Simulation summary

| Compound | Space group | Case | Functional | Remark | Result | lab value |
|---|---|---|---|---|---|---|
| Zr3Ag | P4/mmm | Zn substituting for Ag, under -1% of biaxial strain in the (001) plane, 1 in 8 | r²SCAN | doubtful: it includes the strain energy of another functional's geometry | substitutional energy -0.8 eV | - |
| carbon | Fmmm | sheet, 1-layer | LDA | doubtful | work function 4.5 eV | C (graphene, P63/mmc): work function 4.6 eV (monolayer) |